Simulation summary

DFT-r2SCAN predicts that lanthanum yttrium oxide (La2YO2) (I4/mmm) (uniaxially strained by +3.6% along [100], zero transverse strain) has a density of states within about 0.2 eV of the Fermi level of 1.039 states/eV per atom, an energy relative to the unstrained cell of 9.868 meV/atom and a uniaxial stress, positive in tension of 2.934 GPa.

rVV10 gives C5H5BrIN (P21/m) a bulk modulus of 14 GPa.

DFT (LDA) predicts that PdTe2 (P-3m1) (-1.5% biaxial strain in the (10-10) plane) has a density of states within about 0.2 eV of the Fermi level of 0.487 states/eV per atom, a mean Fermi velocity of 6.550 10⁵ m/s, an energy relative to the unstrained cell of 3.318 meV/atom and a mean in-plane stress, positive in tension of -1.565 GPa.

LDA (VWN) gives CaCuO2 (P4/mmm) a density of states within about 0.2 eV of the Fermi level of 0.178 states/eV per atom and a mean Fermi velocity of 6.635 10⁵ m/s.

DFT-PBEsol gives a sheet of USbAsO6 (+3% biaxial strain in its plane) an energy relative to the unstrained cell of 9.090 meV/atom and a mean in-plane stress, positive in tension of 1.764 N/m.

mBEEF predicts that Ga7P6Sb (R3m) (remark: doubtful: it includes the strain energy of another functional's geometry) has an energy of formation of -0.4 eV per atom.

DFT-r2SCAN gives ordered Sn0.6Ge0.4 (Cm) (strained +3.6% in shear between [100] and [010]) a computed band gap of 0.0 eV.

SevenNet-0 (machine-learned potential) gives MgSc3Pt2 intermetallic (P4/mmm) (remark: doubtful: it relaxed to a cell whose proportions differ from the given one's by over 8%) a volume of 20 Å³ per atom.

PET-OMat-S (machine-learned potential) gives FeSi-type AlPt a volume of 15 Å³ per atom.

rev-vdW-DF2 gives niobium platinum sulfide (NbPt3S8) (C2/m) a density of states within about 0.4 eV of the Fermi level of 0.288 states/eV per atom.

DFT-PBEsol predicts that Fe3C (P6322) (-0.75% biaxial strain in the (0001) plane) has a net moment of 1.3 μB per atom. As measured, unstrained Fe3C (cementite, Pnma) has a saturation moment per atom of 1.2 μB (291 K, average per Fe atom at 18 C).

r2SCAN-L gives ruthenium aluminum silicide (Ru6AlSi) (P4/mmm) a volume of 14 Å³ per atom.

DFT-HSE06 predicts that VCr7 (P4/mmm) (remark: doubtful: a missing or small moment may come from starting with too little spin, or none) has an energy of formation of 0.9 eV per atom.

DFT (LDA) gives dilithium oxide (Fm-3m) a volume of 8 Å³ per atom. Experimentally, it has a volume of 8.18 Å³/atom (diffraction).

DFT-HSE06 predicts that HgMg4S2Te3 (R3m) has a computed band gap of 1.2 eV.

DFT-r2SCAN gives V3Cr3RhGa intermetallic (R3) (remark: doubtful: a missing or small moment may come from starting with too little spin, or none) a volume of 13 Å³ per atom.

r2SCAN+rVV10 predicts that barium zinc silicide (BaZn2Si) (R3m) has a density of states within about 0.2 eV of the Fermi level of 0.435 states/eV per atom and a mean Fermi velocity of 4.136 10⁵ m/s.

PET-OMat-S (machine-learned potential) predicts that barium strontium iron oxide (BaSrFe2O6) (P4/mmm) (remark: without LO-TO splitting) has a top optical phonon of 478 cm⁻¹.

BEEF-vdW predicts that AuCuIn2Bi4 intermetallic (P3m1) has a computed band gap of 0.0 eV.

DFT-HSE06 gives IrGa4Al intermetallic (I4/mcm) ((001) biaxial strain, ε = -3.6%) a density of states within about 0.4 eV of the Fermi level of 0.319 states/eV per atom, an energy relative to the unstrained cell of 24.53 meV/atom and a mean in-plane stress, positive in tension of -6.454 GPa.

optB86b-vdW predicts that Ta2CrTe6 (C2/m) (remark: doubtful: it includes the strain energy of another functional's geometry) has an energy of formation of -0.2 eV per atom.

DFT-PBEsol predicts that Au3NbS2Se2 (Cmm2) (remark: without LO-TO splitting) has a top optical phonon of 369 cm⁻¹.

PET-OMat-S (machine-learned potential) gives MgCu3S3Te (P3m1) (remark: without LO-TO splitting) a top optical phonon of 393 cm⁻¹.

optB86b-vdW+U predicts that Au2CdSe4Si (I-42m) has a volume of 26 Å³ per atom.

DFT-PBEsol predicts that UPdSn intermetallic (P6/mmm) has an energy of formation of -0.2 eV per atom.

r2SCAN+rVV10 predicts that tantalum molybdenum telluride (TaMoTe4) (Amm2) has a volume of 27 Å³ per atom.

DFT-PBEsol gives GaPbBi2 intermetallic (Fm-3m) (constrained to the GaSnBi2 lattice) (remark: doubtful) a density of states within about 0.2 eV of the Fermi level of 0.632 states/eV per atom and a mean Fermi velocity of 9.568 10⁵ m/s.

DFT-r2SCAN gives C3H9Br2IS (C2/c) (external pressure of 4 GPa) a computed band gap of 2.5 eV.

DFT-r2SCAN predicts that zirconium hafnium tin sulfide (ZrHfSnS6) (P3m1) has a computed band gap of 1.3 eV.

DFT-PBEsol gives Nb2Mo5 intermetallic (I4/mmm) (-1.6% [110] uniaxial strain) a density of states within about 0.2 eV of the Fermi level of 0.533 states/eV per atom, an energy relative to the unstrained cell of 3.301 meV/atom and a uniaxial stress, positive in tension of -4.189 GPa.

SOGGA predicts that silicon(IV) selenide (C2/m) has a bulk modulus of 62 GPa.

DFT-PBEsol gives WCo7 intermetallic (Fm-3m) ((001) biaxial strain, ε = -1%) a net moment of 0.9 μB per atom.